Computed values

At the r2SCAN meta-GGA level, N6 Ta1 Ti1 U2 (C2/m) shows an atomic volume of 11.6 Å³ per atom.
At the r2SCAN meta-GGA level, Au1 Na1 (Fd-3m) shows an atomic volume of 19.7 Å³ per atom.
According to r2SCAN meta-GGA, Fe1 Ir1 Mn4 (P4mm) has an atomic volume of 14.0 Å³ per atom.
According to r2SCAN+rVV10, Cl2 Cr1 Cs1 I1 (Fmmm) has an atomic volume of 30.6 Å³ per atom.
At the r2SCAN+D4 level, Bi1 F1 Te1 (R-3m) shows an atomic volume of 26.8 Å³ per atom.
At the r2SCAN+rVV10 level, Au1 Cu1 Ga4 La2 (Amm2) shows an atomic volume of 20.9 Å³ per atom.
According to r2SCAN meta-GGA, Mo1 N2 (P6_3/mmc) has an atomic volume of 9.4 Å³ per atom.
According to r2SCAN meta-GGA, BaRhSn (P4/nmm) has an atomic volume of 29.1 Å³ per atom.
At the r2SCAN meta-GGA level, Ta4GaC3 (P3m1) shows an atomic volume of 12.7 Å³ per atom.
At the r2SCAN+rVV10 level, Cs2 Pd1 Se4 (C2/m) shows an atomic volume of 32.9 Å³ per atom.
At the r2SCAN meta-GGA level, Co1 Cu1 Sb2 (P-3m1) shows an atomic volume of 17.8 Å³ per atom.
At the r2SCAN+rVV10 level, Be4 C1 Ca1 N2 (P4/mmm) shows an atomic volume of 8.1 Å³ per atom.
In experiments on PbHfO3 (Pbam), the volume is 14.10 Å³/atom (100 K, diffraction). At the r2SCAN meta-GGA level, cubic PbHfO3 (Pm-3m) shows an atomic volume of 14.1 Å³ per atom.
According to r2SCAN+rVV10, K5I4Br (Immm) has an atomic volume of 41.4 Å³ per atom.
At the r2SCAN+rVV10 level, Ac1 F1 Se1 (P4/nmm) shows an atomic volume of 22.4 Å³ per atom.
According to r2SCAN+rVV10, Mg(OH)2·H2O (P2_1) has an atomic volume of 7.1 Å³ per atom.